Q: What does PET-MAD-S 1.6 (machine-learned potential) give for CaHCl (P63/mmc)?
A: The formation enthalpy is -1.68 eV per atom.
In the lab, CaHCl (P4/nmm) shows a formation enthalpy of -504.2 kJ/mol (at 298 K).

Q: What does vdW-DF-cx give for an atomically thin sheet of SnBiSbTe4 (R3m) (1L)?
A: The formation enthalpy is -0.17 eV per atom.

Q: What does PET-OMat-S (machine-learned potential) give for Pb5S4Te (C2/m)?
A: The formation enthalpy is -0.51 eV per atom.

Q: What does PBEsol give for Pb6S5Se (C2/m)?
A: The formation enthalpy is -0.55 eV per atom.